ordered Sc₀.₆In₀.₄N (space group I4/mmm), under biaxial strain of -1% in the (001) plane; revTPSS; average volume per atom: 11.9 Å³/atom
Nb5Ge3 (space group I4/mcm), +2% biaxial strain in the (001) plane; PBE; average volume per atom: 17.4 Å³/atom
CuSiSb2 (space group P4/mmm), at 2 GPa; PW91+SOC; average volume per atom: 20.1 Å³/atom
ordered Mg₂Sn₀.₅Si₀.₅O₄ (space group P3m1); r2SCAN; average volume per atom: 11.2 Å³/atom
ordered Hg₀.₂₅Zn₀.₇₅S₀.₇₅Se₀.₂₅ (space group P3m1), +3% uniaxial strain parallel to [11̄00]; Stillinger-Weber (force field); average volume per atom: 22.1 Å³/atom
BaPbHf2O6 (space group P4/mmm), +1.5% biaxial strain in the (110) plane; MACE-MPA-0 (machine-learned potential); average volume per atom: 14.9 Å³/atom
Mo₃NbS₇Se (space group Pm), under biaxial strain of -1.5% in the (001) plane; GFN1-xTB (tight binding) (remark: doubtful: it relaxed to a cell whose proportions differ from the given one's by over 8%); average volume per atom: 17.0 Å³/atom
Pb2TiHfO6 (space group Amm2), at 3 GPa; PBE; average volume per atom: 13.4 Å³/atom
NiO (space group Fm3̄m); PBE (remark: not the ground state; doubtful); average volume per atom: 9.4 Å³/atom [lab value: volume = 9.08 Å³/atom (diffraction)]
Al₂GaLuO₆ (space group Cm); PET-OMat-S (machine-learned potential); average volume per atom: 11.5 Å³/atom
Co22InB6 (space group Fm-3m); PBE; average volume per atom: 10.0 Å³/atom
MgCd2SeTe2 (space group P3m1); PET-MAD-S 1.6 (machine-learned potential); average volume per atom: 32.4 Å³/atom
6H-ZnS (space group P63mc), started as P63mc (form 2); PBEsol; average volume per atom: 19.2 Å³/atom [lab value: ZnS (10-layer polytype, P63mc): volume = 19.76 Å³/atom (diffraction)]
hcp Cd; r2SCAN+D3(BJ); average volume per atom: 21.2 Å³/atom [lab value: volume = 21.59 Å³/atom (diffraction)]
defect chalcopyrite CdGa2Se4 (space group I-4); r2SCAN; average volume per atom: 26.1 Å³/atom [lab value: volume = 25.28 Å³/atom (diffraction)]
Na2HCl (space group P4/mbm); PET-OMAD-S (machine-learned potential); average volume per atom: 18.1 Å³/atom
SnO (space group Pmn2₁), +0.5% uniaxial strain parallel to [001]; PBEsol+D3(BJ) (remark: doubtful: it relaxed to a cell whose proportions differ from the given one's by over 8%); average volume per atom: 16.4 Å³/atom [lab value: unstrained SnO (P4/nmm): volume = 17.46 Å³/atom (diffraction)]
ZrTi6N7 (space group R-3m), at 10 GPa; GFN1-xTB (tight binding); average volume per atom: 8.9 Å³/atom
ordered Sn₀.₂₅Ge₀.₇₅ (space group P6̄m2), under biaxial strain of +1% in the (0001) plane; PET-MAD-S 1.6+D3(BJ) (machine-learned potential); average volume per atom: 26.1 Å³/atom
θ-Al₂O₃ (space group C2/m); rigid-ion Morse (force field); average volume per atom: 8.9 Å³/atom [lab value: volume = 9.37 Å³/atom (diffraction)]
CsLuSn2O6 (space group I-42m); SevenNet-l3i5 (machine-learned potential); average volume per atom: 13.8 Å³/atom
ordered Al₂.₅In₁.₅PSb₂Bi (space group Cm); PBEsol; average volume per atom: 29.2 Å³/atom
In4PAs2Sb (space group Amm2); PET-OMat-S (machine-learned potential); average volume per atom: 30.5 Å³/atom
ordered Hf₀.₅Zr₀.₅NF (space group P4̄m2), +3% uniaxial strain parallel to [110]; PBE; average volume per atom: 11.8 Å³/atom